Calculations on Rb2LiAuH6 (space group I4/mmm) with r²SCAN yield a G_VRH of 11.61 GPa, an E_Hill of 27.85 GPa, a C11 of 31.49 GPa, a C12 of 5.57 GPa and a C13 of 9.50 GPa. Calculations on triclinic C4H20Cl6Ir2O6 (space group P-1) (uniaxial strain ∥ [100]: +1.5%) with PET-OMat-S+D3(BJ) (machine-learned potential) yield an atomic volume of 11.1 A^3/atom. With optPBE-vdW, we obtain for triclinic C6H5BrN2 (space group P-1) (at a pressure of 1 GPa) (remark: doubtful) a harmonic mean of the directional hole effective masses of 3.702 m_e. Calculations on orthorhombic InPd4Co (space group Cmmm) with r²SCAN yield an atomic volume of 15.2 A^3/atom. Calculations on monoclinic InLuCl2Br4 (space group C2) (in the unit cell of YLuCl2Br4) with rev-vdW-DF2 yield a computed electronic band gap of 2.42 eV. With HSE, we obtain for BaCa3Rh6Cu2 (space group R3m) (on the lattice of BaCa3Pt6Cu2) a computed electronic band gap of 0.00 eV. With GGA-PBEsol, we obtain for tetragonal AgFe8 (space group I4/mmm) (biaxially strained by -1.2% in the (001) plane) a density of states N(E) averaged over approximately E_F ± 0.2 eV of 1.000 states/eV per atom, a near-E_F spin polarization of -13.04 %, a largest single-site spin moment (m_max) of 2.430 μB, an E(ε) − E(0) of 1.356 meV/atom and an average of the two in-plane principal stresses (tension taken as positive) of -1.688 GPa. With r²SCAN, we obtain for wurtzite-derived Mg2PN3 (uniaxial strain ∥ [010]: +1.2%) an atomic volume of 10.8 A^3/atom. Experiment gives unstrained Mg2PN3 (Cmc21) a volume of 10.87 Å³/atom (diffraction). Calculations on COS (space group R3m) with r2SCAN+D3(BJ) yield an atomic volume of 20.8 A^3/atom. Calculations on orthorhombic C18Br6 (space group Fdd2) (at a pressure of 3 GPa) with evGW@r2SCAN yield a computed electronic band gap of 2.52 eV. Calculations on trigonal ZnCo3Mn5Nb3 (space group P3m1) (uniaxial strain ∥ [0001]: +1.5%, transverse dimensions constant) with r²SCAN (remark: doubtful) yield a density of states N(E) averaged over approximately E_F ± 0.4 eV of 0.986 states/eV per atom, a near-E_F spin polarization of -14.66 % and a largest single-site spin moment (m_max) of 2.502 μB. With r²SCAN, we obtain for MgTiAu4 (space group Cmmm) a ΔH_f of -0.52 eV per atom. Calculations on cubic AuRh2Ge (space group Fm-3m) with PBEsol+SOC yield a density of states N(E) averaged over approximately E_F ± 0.2 eV of 0.604 states/eV per atom and an average Fermi velocity of 3.575 10⁵ m/s. Calculations on tetragonal CoAg8 (space group I4/mmm) with GGA-PBEsol (remark: not the ground state) yield a C13 of 110.7 GPa, a C33 of 141.9 GPa, a C44 of 50.85 GPa, a largest single-site spin moment (m_max) of 1.730 μB, an isotropic Poisson ratio (VRH) of 0.379 and a polycrystalline longitudinal sound velocity of 3.956 km/s. Calculations on HfNbCSi (space group R3m) with rev-vdW-DF2 yield a density of states N(E) averaged over approximately E_F ± 0.2 eV of 0.723 states/eV per atom and an average Fermi velocity of 3.301 10⁵ m/s. Calculations on tetragonal Al5TaTi4 (space group P4/mmm) (+1.6% biaxial strain parallel to (001), zero out-of-plane strain) with EAM (force field) (remark: doubtful: it relaxed to a cell whose proportions differ from the given one's by over 8%) yield an E(ε) − E(0) of 4.849 meV/atom and an average of the two in-plane principal stresses (tension taken as positive) of 2.602 GPa.